rhombohedral TlHg₃Cd₃GeSb₃Se₁₂ (space group R3), temperature: 300 / r2SCAN+rVV10 / lattice thermal conductivity along c at 300 K by the Boltzmann equation in r2SCAN 0.26 W/(m K)
tetragonal BeSiAs₂ (space group P-42c), temperature: 300 / r2SCAN / lattice thermal conductivity along c at 300 K by the Boltzmann equation in r2SCAN 110.52 W/(m K)
monoclinic Cs₂RbAg₂GaS₄ (space group P2₁/c), temperature: 300 / r2SCAN+rVV10 / lattice thermal conductivity along c at 300 K by the Boltzmann equation in r2SCAN 0.24 W/(m K)
orthorhombic LaCd₂ZnP₃ (lanthanum cadmium zinc phosphide) (space group Cmcm), temperature: 300 / r2SCAN+rVV10 / lattice thermal conductivity along c at 300 K by the Boltzmann equation in r2SCAN 1.55 W/(m K)
rhombohedral MgAlAsSe (space group R3m), temperature: 300 / r2SCAN+rVV10 / lattice thermal conductivity along c at 300 K by the Boltzmann equation in r2SCAN 20.72 W/(m K)
cubic Ca₂TiO₄ (calcium titanium oxide) (space group Fd-3m), temperature: 300 / r2SCAN / lattice thermal conductivity along c at 300 K by the Boltzmann equation in r2SCAN 13.12 W/(m K)
cubic Zn₃BeSe₄ (zinc beryllium selenide) (space group P-43m), temperature: 300 / r2SCAN+rVV10 / lattice thermal conductivity along c at 300 K by the Boltzmann equation in r2SCAN 16.45 W/(m K)
rhombohedral ordered Ga₀.₇₅Al₁.₂₅O₃ (space group R3), temperature: 300 / r2SCAN / lattice thermal conductivity along c at 300 K by the Boltzmann equation in r2SCAN 15.62 W/(m K)
cubic ordered InAs₀.₂₅P₀.₇₅ (space group P-43m), temperature: 300 / r2SCAN+rVV10 / lattice thermal conductivity along c at 300 K by the Boltzmann equation in r2SCAN 41.24 W/(m K)
chalcopyrite AgInS₂ (space group I-42d), temperature: 300 / r2SCAN+rVV10 / lattice thermal conductivity along c at 300 K by the Boltzmann equation in r2SCAN 0.71 W/(m K)
α-LiAlO₂, temperature: 300, grain: 20 / r2SCAN / lattice thermal conductivity along c at 300 K by the Boltzmann equation in r2SCAN 10.86 W/(m K) [measured: LiAlO2 (P41212): thermal conductivity = 13.5 W/(m K) (300 K, experimental value quoted from Ortiz et al.)]
tetragonal ordered CdSe₀.₅S₀.₅ (space group I-42d), temperature: 300 / r2SCAN / lattice thermal conductivity along c at 300 K by the Boltzmann equation in r2SCAN 8.03 W/(m K)
RbTlGa2Te3 (space group C2/m), temperature: 300 / r2SCAN+rVV10 / lattice thermal conductivity along c at 300 K by the Boltzmann equation in r2SCAN 0.80 W/(m K)
zinc-blende BePo (space group F-43m), temperature: 300 / r2SCAN+rVV10 / lattice thermal conductivity along c at 300 K by the Boltzmann equation in r2SCAN 53.58 W/(m K)
orthorhombic CaPtO₃ (calcium platinum oxide) (space group Cmcm), temperature: 300 / r2SCAN / lattice thermal conductivity along c at 300 K by the Boltzmann equation in r2SCAN 21.91 W/(m K)
NaGaSb4 (space group Pnma), temperature: 300 / r2SCAN+rVV10 / lattice thermal conductivity along c at 300 K by the Boltzmann equation in r2SCAN 0.48 W/(m K)
Cu2TiTe3 (space group Pmmn), temperature: 300 / r2SCAN+rVV10 / lattice thermal conductivity along c at 300 K by the Boltzmann equation in r2SCAN 0.58 W/(m K)
BaNiO3 (space group Pnma), temperature: 300 / r2SCAN / lattice thermal conductivity along c at 300 K by the Boltzmann equation in r2SCAN 3.29 W/(m K)
LaLu3Te6 (space group C2/m), temperature: 300 / r2SCAN / lattice thermal conductivity along c at 300 K by the Boltzmann equation in r2SCAN 1.98 W/(m K)
monoclinic LaSc₃Te₆ (lanthanum scandium telluride) (space group C2/m), temperature: 300 / r2SCAN / lattice thermal conductivity along c at 300 K by the Boltzmann equation in r2SCAN 2.23 W/(m K)
YCuZnAs2 (space group P3m1), temperature: 300 / r2SCAN / lattice thermal conductivity along c at 300 K by the Boltzmann equation in r2SCAN 1.55 W/(m K)
monoclinic ordered Si₃Sb₁.₅As₀.₅ (space group Pm), temperature: 300 / r2SCAN+rVV10 / lattice thermal conductivity along c at 300 K by the Boltzmann equation in r2SCAN 3.80 W/(m K)
3C-AlN, temperature: 300, grain: 20 / r2SCAN / lattice thermal conductivity along c at 300 K by the Boltzmann equation in r2SCAN 312.67 W/(m K) [measured: AlN (P63mc): thermal conductivity = 285 W/(m K) (295 K)]
monoclinic CsAlTe₂ (cesium aluminum telluride) (space group C2/c), temperature: 300 / r2SCAN+rVV10 / lattice thermal conductivity along c at 300 K by the Boltzmann equation in r2SCAN 0.28 W/(m K)